Calculated properties

| Formula | Symmetry | System | Theory | Remark | Result | experimental value |
|---|---|---|---|---|---|---|
| Bi2SrO4 | C2/m | S substituting for O (site 2 of 4), 12.5% S | r2SCAN0 | - | calculated largest spacing between adjacent energy levels near the Fermi level 4.207 eV; calculated energy gap between occupied and unoccupied states 4.207 eV | - |
| Ru2SrGeAs | I4mm | neutral native Sr interstitial, 25-atom cell, from the pure elements | PBEsol | - | formation energy 4.72 eV | - |
| BaZn3Ga | I4mm | (100) surface, 4.5 Å film | HSE12s | - | work function φ 2.83 eV | - |
| Ni2PtFe3 | P4/mmm | (110) facet, 7.3 Å film | r2SCAN | - | average nearest-neighbor distance 2.467 Å; distance between the top and bottom atomic planes of the slab 5.805 Å; closest atom–atom distance 2.385 Å | - |
| D019 Co3W | - | - | AM05 | - | near-Fermi-level density of states (DOS, window half-width ≈ 0.4 eV) 0.904 states/eV per atom; spin polarization around the Fermi energy -5.73 %; highest spin magnetic moment among all atomic sites 0.314 μB | - |
| Al3AuNi4 | P4/mmm | Pb substituting for Al (site 1 of 3), 1 in 12 | PBEsol | - | near-Fermi-level density of states (DOS, window half-width ≈ 0.4 eV) 0.491 states/eV per atom | - |
| Mg2NiPdO6 | R3 | - | HSE06 | - | hole eff. mass (directional harmonic avg.) 4.028 m_e; mixing energy relative to MgNiO3 and MgPdO3 in the R-3 structure 8.650 meV/atom | - |
| Ni4Pt2FeMn | Pmm2 | neutral Mn vacancy, 32-atom cell, from the pure elements | r2SCAN | - | formation energy 2.48 eV | - |
| InCuHf2 | I4/mmm | (100) facet, 11.0 Å film | HSE06 | - | work function φ 4.04 eV | - |
| AlZn4Pd5 | P4/mmm | (101) facet, 9.0 Å film | PBEsol | - | calculated E_gap 0.00 eV | - |
| Pt4TiS3Se7 | P3m1 | As substituting for S (site 1 of 3), 1 in 9 | HSEsol | - | near-Fermi-level density of states (DOS, window half-width ≈ 0.4 eV) 0.095 states/eV per atom | - |
| Fe2Ir | Cmcm | (001) surface, 6.0 Å film | r2SCAN | not the ground state | net spin moment 2.12 μ_B/atom | - |
| CsRbH2Cl4 | I422 | - | PBEsol | - | VRH shear modulus G 5.88 GPa; Hill Young's modulus EH 15.41 GPa; elastic modulus C11 21.04 GPa; elastic modulus C12 12.92 GPa; elastic modulus C13 8.85 GPa; elastic modulus C33 19.21 GPa | - |
| WV2TiN2 | Imm2 | (010) facet, 8.4 Å film | r2SCAN+SOC | - | work function φ 3.82 eV | - |
| monoclinic Cu2SiS3 | Cc | (010) facet, 5.5 Å film | PBEsol | - | calculated E_gap 0.00 eV | bulk Cu2SiS3 (Cc): band gap = 2.56 eV (powder) |
| CdZnCsBO3Cl2 | R3 | - | r2SCANh | - | calculated E_gap 4.53 eV | - |
| CaBa3Se4 | Cmmm | - | r2SCAN | - | unit cell dimension a 9.176 Å; cell parameter along the b axis 12.96 Å; lattice parameter c 4.585 Å | - |
| Sn5Cu2AgAu4 | P3m1 | neutral Ag antisite on the Sn site (site 5 of 5), 36-atom cell, from the pure elements | MACE-MPA-0 (machine-learned potential) | - | formation energy 0.59 eV | - |
| Al3Ni2Mn | - | (110)-cut slab, about 8 Å thick | TM | - | net spin moment 0.47 μ_B/atom | - |
| V2CdBr6 | - | sheet | r2SCAN | - | highest spin magnetic moment among all atomic sites 2.714 μB | - |
| Pb2SeTe | I4_1/amd | (100) facet, 6.3 Å film | HSE06 | - | electron affinity χ 3.06 eV | - |
| Mn6CN2 | P-31m | - | MACE-MPA-0 (machine-learned potential) | - | formation energy -0.29 eV atom⁻¹ | - |
| FeNb3Zr2 | R-3m | Co substituting for Fe, 1 in 4 | AM05 | - | near-Fermi-level density of states (DOS, window half-width ≈ 0.4 eV) 0.975 states/eV per atom | - |
| VPd | - | (001) film, about 12 Å thick, with Ag for the outermost Pd | HSE06 | - | work function φ 4.10 eV | - |